First-principles data

At the HSE06 level, tetragonal LaBiOS₂ shows a calculated smallest direct gap of 1.24 eV. As measured, it has an optical gap of 1.0 eV (from a Tauc plot that assumes a direct transition, at an unstated temperature, by diffuse reflectance, on a powder).

According to r2SCAN, KTeO₃ [#225] has an ε(0) of 108.7.

According to r2SCAN, CaRh₂P₂ [#139] has a minimum over directions of the r2SCAN phonon-limited resistivity ρ at 300 K of 36.47 μΩ cm, a r2SCAN electrical resistivity anisotropy ratio (max/min) of 2.74, a ρ_ph(77 K) from Ziman's formula with r2SCAN of 6.82 μΩ cm, a r2SCAN phonon-limited TCR at 300 K of 0.398 % per K, a Drude momentum relaxation time at T = 300 K calculated with r²SCAN of 8.9 fs and a ħω_p (r²SCAN) of 2.95 eV.

According to r2SCAN, K₂SrCoH₅ [#107] has a formation energy from the elements of -0.17 eV per atom.

At the HSE06 level, wurtzite lithium iodide shows a calculated smallest direct gap of 5.48 eV and a bandgap calculated with spin–orbit coupling (SOC) of 5.12 eV. In the lab, LiI (P63mc) shows an optical gap of 6.12 eV (film, exciton spectrum).

At the HSE06 level, zircon-type tantalum borate shows a magnetization M of 0.00 μB/atom.

At the r2SCAN+rVV10 level, Rb₃NbS₄ [#62] shows a crystallographic density D_x of 3.15 g/cm^3, a decomposition energy ΔE_d (compound minus competing phases) of -133 meV per atom and an E_coh per atom of 4.17 eV per atom.

At the r2SCAN level, Li₂BaBi₂ [#129] shows a magnetization M of 0.00 μB/atom.

According to Boltzmann equation in PET-OMat, on a structure that the potential relaxed and DFT didn't, Rb3CrN3 [C2/m] (temperature: 300) has a fractional contribution of the wave-like channel to κ_ph at T = 300 K from the BTE using a machine-learning potential (MLP) of 21 %, a τ_4ph⁻¹/τ_tot⁻¹ for heat-carrying phonons at T = 300 K (machine-learned potential, Boltzmann equation) of 15 % and a phonon mean free path at 50% cumulative lattice thermal conductivity at 300 K (BTE, machine-learning potential) of 5.9 nm.

At the r2SCAN level, MgZn(SeCN)₄ [#2] shows a crystallographic density D_x of 3.08 g/cm^3 and an E_coh per atom of 4.46 eV per atom.

At the r2SCAN level, La₃NiN₃ [#123] shows a calculated E_g of 0.00 eV.

At the HSE06 level, KMgBr3 [P63/mmc] shows a calculated smallest direct gap of 5.07 eV.

According to r2SCAN, NaGaS₂ [#122] has a high-frequency dielectric constant ε_∞ of 4.28, a frequency of the lowest-lying optical mode of 92 cm-1, a maximum zone-center phonon frequency with LO-TO splitting of 409 cm-1 and a frequency of Na vibrating in phase with its periodic images of 161 cm-1.

At the r2SCAN level, titanite-type CaGe₂O₅ [#15] shows a magnetization M of 0.00 μB/atom.

According to r2SCAN, of the electrons alone, at long wavelengths, LiAg(SO₄)₂ [#14] has a refractive index of 2.145 and an optical birefringence of 0.993.

According to r2SCAN+rVV10, calcium nickel nitride [#131] has a formation energy from the elements of -0.79 eV per atom.

At the r2SCAN+D4 level, Bi₃AsTe₃Se₃ [#156] shows a formation energy from the elements of -0.25 eV per atom.

According to HSE06, CdZnSeS [#25] has a V/N of 24.2 Å³/atom.

At the r2SCAN+rVV10 level, Cs₂ScInF₆ [#225] shows a magnetization M of 0.00 μB/atom.

According to r2SCAN, ZrMoSi [#62] has a crystallographic density D_x of 7.07 g/cm^3, a decomposition energy ΔE_d (compound minus competing phases) of -61 meV per atom, an E_coh per atom of 6.09 eV per atom and a DOS at E_F of 0.42 per eV per atom.

According to r2SCAN, averaged at 300 K, BaIn₂W₂O₈ [#166] has an average effective mass of holes of 0.70 mₑ.

At the r2SCAN+rVV10 level, LuCuTe₂ [#156] shows a formation energy from the elements of -0.96 eV per atom.

According to BSE on r2SCAN, (HF)3(NO2F) [P1] has a N K-edge XLD of 22.029 Mb and a Bethe-Salpeter exciton binding energy E_b of the first N 1s absorption peak of 9.0 eV.

According to r2SCAN, RbBiB₂O₆ [#40] has a V/N of 14.3 Å³/atom.